DFT results

Ru3Ir2Co (space group P-3m1), +1.5% uniaxial strain along [0001], other dimensions held / PW91 / net magnetization 0.24 μB/atom
Sn₄S₅Te₂Se, atomically thin sheet / PBE / lattice constant a 3.810 Å / b-axis lattice constant 13.23 Å / mean NN distance 2.668 Å / out-of-plane distance between the outermost atoms 3.575 Å / shortest S nearest-neighbour distance 2.587 Å / first-shell S bond distance (max.) 2.649 Å
In₂Ba₃O₆ (space group I4/mmm), +2.4% [001] uniaxial strain / PBEsol / lattice constant a 4.160 Å / c lattice constant 22.04 Å / volumetric mass density 6.423 g/cm³ / mean NN distance 2.260 Å / shortest In nearest-neighbour distance 2.093 Å / first-shell In bond distance (max.) 2.124 Å [experiment: unstrained In2Ba3O6 (I4/mmm): a = 4.192, c = 21.689 Å (diffraction)]
SiTi (space group I-4m2) / PBE / volume 16.0 Å3/atom